First-principles data

Ag2HgSnS2Se2 in Fmm2, #42, (001) biaxial strain, ε = -2.4% | r2SCAN | volume 26.0 Å³ per atom
Zr2NiS4 in Cm, #8 | r²SCAN+rVV10 | volume 19.1 Å³ per atom
rucklidgeite (PbBi2Te4) | rVV10 | volume 36.1 Å³ per atom
Ir2Te in P63/mmc, #194 | PBEsol | volume 18.3 Å³ per atom
MnAl in Pm-3m, #221, (111) biaxial strain, ε = -1% | HSE06 | volume 14.6 Å³ per atom
Co4N in Pm-3m, +1.6% biaxial strain in the (001) plane | SevenNet-l3i5 (machine-learned potential) | volume 10.5 Å³ per atom
NaBa2AgBr6 in R3, #146, at a pressure of 1 GPa | PBEsol | volume 31.4 Å³ per atom
ZnSiN2 in R3m, #160, at a pressure of 9 GPa | r²SCAN+D4 | volume 10.0 Å³ per atom
dhcp Pd in P63/mmc, +1.6% uniaxial strain along [11-20] | r2SCAN | volume 15.0 Å³ per atom [lab value: unstrained Pd (Fm-3m): volume 14.71 Å³/atom (diffraction)]
Cr2Ru in Fd-3m, #227 | PBEsol | volume 11.9 Å³ per atom
Ga2O in P63mc, #186 | PBEsol | volume 15.9 Å³ per atom
SrSbS2Cl in C2/m | PBEsol | volume 27.8 Å³ per atom
W3In in Pm-3n, #223 | r2SCAN | volume 16.6 Å³ per atom
TlPbGaF6 in P3, #143 | r²SCANh | volume 15.8 Å³ per atom
InGa2AlSb4 in P3m1 | PBEsol | volume 30.2 Å³ per atom
Ni3PtN in Pm-3m | BEEF-vdW | volume 11.2 Å³ per atom